Calculated properties

Within HSE06, tetragonal SrCaF4 (space group P4/mmm, tetragonal) is found to have a calculated maximum gap around the Fermi energy of 9.146 eV and a calculated HOMO-LUMO gap of 9.146 eV.
Within PBEsol, trigonal Mg2ZnO3 (space group P-3m1, trigonal) is found to have a calculated maximum gap around the Fermi energy of 2.963 eV and a calculated HOMO-LUMO gap of 2.963 eV.
Within HSEsol, monoclinic Si6ON7 (space group Pm, monoclinic) (far pair) is found to have a calculated maximum gap around the Fermi energy of 2.884 eV and a calculated HOMO-LUMO gap of 2.884 eV.
A neutral native La interstitial (La_i) in A-type La2O3 (30-atom cell) was studied in PBE0, where its calculated maximum gap around the Fermi energy equals 4.205 eV and its calculated HOMO-LUMO gap equals 0.000 eV. When undoped La2O3 (P-3m1) is measured, the band gap is 5.34 eV (optical spectra).
Within PBE0@PBE, a neutral O vacancy (V_O) (site 1 of 4) in orthorhombic LiGeNbO5 (space group Pnma, orthorhombic) (32-atom cell) is found to have a calculated maximum gap around the Fermi energy of 4.881 eV and a calculated HOMO-LUMO gap of 4.881 eV.
Ba substituting for Sr (site 2 of 2) in Sr3Ca2O5 (space group C2/m) (1 in 9) was studied in HSE06@PBE, where its calculated maximum gap around the Fermi energy equals 4.929 eV and its calculated HOMO-LUMO gap equals 4.929 eV.
A Si-on-Ge substitution (Si_Ge) (site 1 of 2) in tetragonal HfZrGe2O8 (space group I-4, tetragonal) (1 in 4) was studied in PBE0@PBE, where its calculated maximum gap around the Fermi energy equals 6.694 eV and its calculated HOMO-LUMO gap equals 6.694 eV.
beta-Si3N4 was studied in revPBE+D3, where its calculated maximum gap around the Fermi energy equals 4.164 eV and its calculated HOMO-LUMO gap equals 4.164 eV. Experimentally, Si3N4 (amorphous) has a band gap of 5.0 eV (stoichiometric).
Neutral Hg on the Cd site (Hg_Cd) (site 2 of 2) in trigonal Cd2HgZnS4 (space group P3m1, trigonal) (32-atom cell) was studied in HSE06@PBE, where its calculated maximum gap around the Fermi energy equals 1.471 eV and its calculated HOMO-LUMO gap equals 1.471 eV.
A neutral Ag vacancy (V_Ag) in orthorhombic Na3Ag2Cl5 (space group Immm, orthorhombic) (30-atom cell) was studied in PBEsol, where its calculated maximum gap around the Fermi energy equals 2.313 eV and its calculated HOMO-LUMO gap equals 0.000 eV.
Within r2SCANh, LaYO3 (space group P3m1) is found to have a calculated maximum gap around the Fermi energy of 4.824 eV and a calculated HOMO-LUMO gap of 4.824 eV.
Within LDA, a neutral native O interstitial (O_i) in spinel ZnGa2O4 (space group Fd-3m, cubic) (28-atom cell) is found to have a calculated maximum gap around the Fermi energy of 1.229 eV and a calculated HOMO-LUMO gap of 1.229 eV.
Within PBE, trigonal Cd4S3Se (space group P3m1, trigonal) is found to have a calculated maximum gap around the Fermi energy of 0.795 eV and a calculated HOMO-LUMO gap of 0.795 eV.
Cd substituting for Cu (4-fold site) in Cu2ScAlO4 (space group P2/m) (25% Cd) was studied in r²SCAN, where its calculated maximum gap around the Fermi energy equals 1.617 eV and its calculated HOMO-LUMO gap equals 0.000 eV.
Within HSE06@PBE, a neutral In-on-Ga antisite (site 2 of 2) in InGa4P5 (space group Imm2) (30-atom cell) is found to have a calculated maximum gap around the Fermi energy of 2.034 eV and a calculated HOMO-LUMO gap of 2.034 eV.
A neutral Cd vacancy (V_Cd) in sphalerite-type CdSe (32-atom cell) was studied in PBE (remark: doubtful: the moment doesn't fit the electron count, so bands are partly filled on this k-mesh), where its calculated maximum gap around the Fermi energy equals 0.647 eV and its calculated HOMO-LUMO gap equals 0.000 eV. Measurements on undoped CdSe (sphalerite, F-43m) find a band gap of 1.7 eV (300 K, direct).